WC predicts that monoclinic Ta3Nb2C5 (space group C2/m, #12) has a theoretical E_gap of 0.00 eV.
HSE06@PBE predicts that monoclinic HfSSe (space group P2/m, #10) (-1% strain applied along the [001] axis) has a theoretical E_gap of 1.13 eV.
DFT (LDA) gives monoclinic Sn4SSe3 (space group Pm, #6) a theoretical E_gap of 0.55 eV. In the lab, Sn4SSe3 (alloy, Pnma) shows a band gap of 0.99 eV (77 K).
DFT-PBEsol predicts that YInGa2O6 (space group R3) has a theoretical E_gap of 2.50 eV.
HSE06@PBE predicts that orthorhombic Cs2Te (space group Fdd2, #43) has a theoretical E_gap of 2.67 eV. Measurements on Cs2Te (Pnma) find a band gap of 3.3 eV.
DFT-PBEsol predicts that trigonal Ga2AlP3 (space group P3m1, #156) (biaxially strained by -1% in the (0001) plane) has a theoretical E_gap of 1.35 eV.
HSE06@PBE predicts that orthorhombic ZnGeN2 has a theoretical E_gap of 3.26 eV. When it is measured, the band gap is 3.4 eV (beta-NaFeO2-type orthorhombic, powder, UV-vis diffuse reflectance).
HSE06@PBE gives monoclinic SnSi2O6 (space group C2, #5) (+2% strain applied along the [001] axis) a theoretical E_gap of 5.21 eV.
DFT-r2SCAN gives orthorhombic SiO2 (space group C2221, #20) (biaxially strained by -4.5% in the (100) plane) a theoretical E_gap of 6.47 eV. In experiments on unstrained SiO2 (phase not stated), the band gap is 9.1 eV (298 K).
PBEsol+SOC gives WMoN2 (space group P-3m1) (+2.25% shear strain between [1-100] and [0001]) a theoretical E_gap of 0.00 eV.
HSE06@PBE predicts that hexagonal La2SSe2 (space group P-6m2, #187) (ε_biax = -1.5% in the (10-10) plane, all other strains zero) has a theoretical E_gap of 2.15 eV.
vdW-DF-cx gives orthorhombic CoNi2Ge6 (space group Immm, #71) a theoretical E_gap of 0.00 eV.